Calculated properties

Tm6Zn23 (space group Fm-3m, cubic) by r2SCAN (remark: 4f levels left out) → theoretical bandgap energy 0.00 eV
RbAg2HS2 (space group I4mm, tetragonal) by r2SCAN → theoretical Kane energy at the minimum direct band gap 2.00 eV, theoretical optical absorption edge minus bandgap 0.22 eV
Li2HgBr4 (space group Pmn2_1, orthorhombic) by r2SCAN+rVV10 (remark: without LO-TO splitting) → highest Γ-point phonon frequency 352 cm-1
Ca(IO3)(OH) (space group P1, triclinic) by r2SCAN → magnetic moment 0.00 Bohr magnetons per atom
Nb3SeBr7 (space group P3m1) by r2SCAN+D4 → density 5.26 g/cc, ΔE vs. competing phases -55 meV atom⁻¹
Rb4K6Tl5Cl15 (space group Immm, orthorhombic) by r2SCAN → clamped-ion dielectric permittivity ε(∞) 2.84
Bi2InS4Cl (space group C2/m, monoclinic) by r2SCAN+rVV10 → E_f -0.70 eV per atom
MoH (space group P42/mmc) by r2SCAN → E_f 0.18 eV per atom
NaIn2 (space group Cmcm, orthorhombic) by PBEsol → phonon contribution to the resistivity at room temperature along the best-conducting axis 17.59 μΩ cm, electrical resistivity anisotropy ratio (max/min) 4.71, resistivity due to phonon scattering at 77 K, calculated with Ziman's formula 7.35 μΩ cm, temperature coefficient of resistivity (TCR) due to electron-phonon scattering at room temperature 0.338 % per K, electron mean free time in the Drude model at room temperature 7.6 fs, ħω_p (PBEsol) 4.52 eV
Tl5BiO4 (space group P2/m, monoclinic) by HSE06 → theoretical bandgap energy 0.32 eV
LaSeBr (space group P21/c) by r2SCAN+rVV10 → density 5.15 g/cc, ΔE vs. competing phases 17 meV atom⁻¹, cohesive energy per atom 5.12 eV per atom
TlBaScBr6 (space group P-1, triclinic) by DD-r2SCANH with spin-orbit coupling → energy by which the lowest direct gap exceeds the band gap with the DD-r2SCANH functional 0.12 eV
Li2HfBr6 (space group C2/m, monoclinic) by r2SCAN+rVV10 → magnetic moment 0.00 Bohr magnetons per atom
YCoC (space group P4_2/mmc, tetragonal) by r2SCAN → density 5.79 g/cc
Zr2MoCd (space group P4/mmm) by r2SCAN+rVV10 → E_f -0.12 eV per atom
Cs2SnI4 (space group I4/mmm) by HSE06 → theoretical bandgap energy 1.17 eV
thallium(I) hydroxide (TlOH) (space group P2_13, cubic) by r2SCAN+rVV10 → magnetic moment 0.00 Bohr magnetons per atom
YFe2SiC (space group Cmcm, orthorhombic), non-spin-polarized by r2SCAN → E_f -0.37 eV per atom
NaI2F (space group P-6m2, hexagonal) by r2SCAN → average volume per atom 30.6 A^3/atom
AlB2-type scandium diboride by r2SCAN → average volume per atom 10.1 A^3/atom [experimental value: volume 10.08 Å³/atom (diffraction)]
GaAlAs2 (space group P3m1, trigonal) by r2SCAN+rVV10 → E_f -0.52 eV per atom
LiCuO (space group I4/mmm, tetragonal) by r2SCAN → largest principal value of the r2SCAN BTE lattice thermal conductivity tensor at room temperature 8.16 W/m-K, cutoff MFP giving half of the total lattice thermal conductivity at room temperature by the BTE with the r2SCAN meta-GGA 45.8 nm, directionally averaged lattice thermal conductivity κ_l at room temperature for a monoisotopic composition (Peierls–Boltzmann equation, r2SCAN) 7.72 W/m-K, Γ_4ph/Γ_total of heat-carrying phonons at room temperature (r2SCAN, BTE) 16 %
TaSe3 (space group P21/m) by r2SCAN+rVV10, from the Fermi surface → direction-averaged plasma frequency 1.07 eV
aluminum diboride (AlB2) (space group P6/mmm, hexagonal) by PBEsol → phonon contribution to the resistivity at room temperature along the best-conducting axis 3.32 μΩ cm, electrical resistivity anisotropy ratio (max/min) 1.15, electrical resistivity of a square nanowire 8 nm wide at room temperature 12.3 μΩ cm